Computed values

Task: estimate the LDA result for tetragonal SrPd₂SnP [No. 107] (+2.4% biaxial strain in the (001) plane, other dimensions held).
Answer: density of states within about 0.2 eV of the Fermi level 0.458 states/eV per atom

Task: estimate the r2SCAN result for cubic triiron silicide [No. 225] (+1.2% uniaxial strain along [001]).
Answer: density of states within about 0.2 eV of the Fermi level 0.662 states/eV per atom, mean Fermi velocity 4.388 10⁵ m/s, spin polarisation near the Fermi level -46.59 % and largest spin moment on one atom 2.716 μB
Measurements on unstrained Fe3Si (DO3 ordered, Fm-3m) find an ordered moment of 1.35 μB (for Fe, polarized neutron diffraction).

Task: estimate the PET-OMat-S (machine-learned potential) result for tetragonal Ta₂MnAu₉ [No. 123] (remark: without LO-TO splitting).
Answer: highest zone-center phonon 125 cm-1

Task: estimate the rev-vdW-DF2 result for tetragonal SrPbHf₂O₆ [No. 123] (remark: doubtful).
Answer: electron effective mass 0.47 m_e

Q: What does PBEsol give for tetragonal CsNa₂SbSe₄ [No. 121]?
A: The lowest optical phonon at the zone centre (negative if imaginary) is 31.35 cm⁻¹, the mean electronic relative permittivity is 4.722 and the long-wavelength refractive index (mean over directions) is 2.173.

Q: What does HSE06 give for orthorhombic LaOsAl₄ [No. 51]?
A: The theoretical band gap is 0.00 eV.

Q: What does PBEsol+DMFT give for tetragonal Cu₄MnTe₄ [No. 121]?
A: The largest lasting moment of a d shell in the paramagnet is 3.811 μB and the largest instantaneous moment of a d shell is 3.921 μB.

Q: What does SevenNet-0+D3(BJ) (machine-learned potential) give for trigonal Zr₂TiVS₈ [No. 164] (at 4 GPa)?
A: The volume is 18.0 Å³/atom.

Q: What does PBEsol give for rhombohedral NbCoSi [No. 166] (remark: without LO-TO splitting)?
A: The highest zone-center phonon is 351 cm-1.

Q: What does r2SCAN give for tetragonal K₂ZnCl₂Br₂ [No. 139] (remark: doubtful)?
A: The hole mass (harmonic mean over directions) is 1.775 m_e.

Q: What does MS1 give for tetragonal Ba₂PdHg₃Ga₄ [No. 115] (on the lattice of Ba2PdAu3Ga4)?
A: The density of states within about 0.2 eV of the Fermi level is 0.421 states/eV per atom.

Q: What does r2SCAN+rVV10 give for monoclinic zinc tin nitride [No. 14]?
A: The theoretical smallest direct gap is 0.464 eV.

Q: What does PET-OMAD-S (machine-learned potential) give for tetragonal W₅Mo₄ [No. 139] (+1.5% uniaxial strain along [110])?
A: The energy relative to the unstrained cell is 2.973 meV/atom and the uniaxial stress, positive in tension is 4.113 GPa.

Task: estimate the optB88-vdW result for CdPbTe2 [P4/mmm].
Answer: bulk modulus 45 GPa

Q: What does rVV10 give for triclinic C₁₄H₂₂Cl₂Cu₂N₄O₂ [No. 2] (at 2 GPa)?
A: The lowest optical phonon at the zone centre (negative if imaginary) is 38.06 cm⁻¹.

Task: estimate the LDA result for cubic PdFe [No. 221] (remark: not the ground state).
Answer: volume 13.0 Å³/atom